Computed values

In experiments on Bi4O7 (P-1), the band gap is 1.89 eV (optical gap quoted from earlier work). Within HSE06, Bi$_{4}$O$_{7}$ [P$\bar{1}$, No. 2] is found to have a calculated band-gap energy of 2.19 eV.
V$_{8}$PtMg$_{7}$O$_{16}$ [P$\bar{1}$, No. 2] was studied in HSE06, where its calculated band-gap energy equals 1.19 eV.
Experiment gives BaSe3 (P-421m) a band gap of 1.6 eV (powder, optical absorption edge). BaSe$_{3}$ (barium triselenide) [P$\bar{4}$2$_{1}$m, No. 113] was studied in HSE06, where its calculated band-gap energy equals 1.91 eV.
Experimentally, ZnLi2SiS4 (orthorhombic) has a band gap of 3.9 eV. Within HSE06, ZnLi$_{2}$SiS$_{4}$ [Pc, No. 7] is found to have a calculated band-gap energy of 4.68 eV.
Within r²SCAN, RuSrGe [P4/nmm, No. 129] is found to have a calculated band-gap energy of 0.00 eV.
Within HSE06, orthorhombic Y$_{2}$MnSbO$_{7}$ [#74] is found to have a calculated band-gap energy of 2.07 eV.
Within HSE06, PbSBr [C2/m] is found to have a calculated band-gap energy of 2.02 eV.
Ba$_{2}$SiTe$_{4}$ [P2$_{1}$/m, No. 11] was studied in HSE06+D3, where its calculated band-gap energy equals 1.66 eV.
Au$_{3}$RbSe$_{2}$ [P$\bar{3}$m1, No. 164] was studied in HSE06, where its calculated band-gap energy equals 1.94 eV.
Within HSE06, Bi$_{2}$Ge$_{3}$O$_{9}$ [P6$_{3}$/m, No. 176] is found to have a calculated band-gap energy of 4.53 eV.
Within r²SCAN+rVV10, V$_{2}$CsBr$_{6}$ [P$\bar{3}$1m, No. 162] is found to have a calculated band-gap energy of 0.00 eV.
SrCd11Zn4S16 [I-42m] was studied in r²SCANh, where its calculated band-gap energy equals 2.40 eV.
Na$_{2}$GeS$_{3}$ [P2$_{1}$/c, No. 14] was studied in DD-r²SCANH with spin-orbit coupling, where its calculated band-gap energy equals 4.64 eV.
ScLuN$_{2}$ [R$\bar{3}$m, No. 166] was studied in HSE06, where its calculated band-gap energy equals 0.84 eV.
Within r²SCAN, Co$_{4}$GdB [P6/mmm, No. 191] is found to have a calculated band-gap energy of 0.00 eV.
Within HSE06, VHf$_{15}$O$_{32}$ [P1, No. 1] is found to have a calculated band-gap energy of 3.14 eV.